Calculated properties

formula	symmetry	case	method	remark	V/N [Å³ per atom]	expt.
orthorhombic AgCNS	Pnnm	+1% biaxial strain in the (001) plane	PBEsol	-	20	unstrained AgCNS (Pnnm): volume 20.16 Å³/atom (diffraction)
HfRhIn5	P4/mmm, No. 123	P = 2 GPa	r²SCAN	-	21	-
Bi4S3Te3	Cm, No. 8	+3% biaxial strain parallel to (0001)	rev-vdW-DF2	doubtful: it relaxed to a cell whose proportions differ from the given one's by over 8%	31	-
RbCuGeF6	P312	-	PBEsol	-	17	-
CH4N2Se	P4/nmm, No. 129	-	r2SCAN+D3(BJ)	-	12	-
C4H10N2O4	Pccn	+2% biaxial strain in the (010) plane	PET-MAD-S 1.6+D3(BJ) (machine-learned potential)	-	9	unstrained C4H10N2O4 (Pccn): volume 8.60 Å³/atom (293 K, diffraction)
VCu3	Fm-3m, No. 225	-	N12	-	12	-
Ca2Ga2O5	Ima2, No. 46	[010] axis strained uniaxially by -1.2%	r²SCAN	-	12	-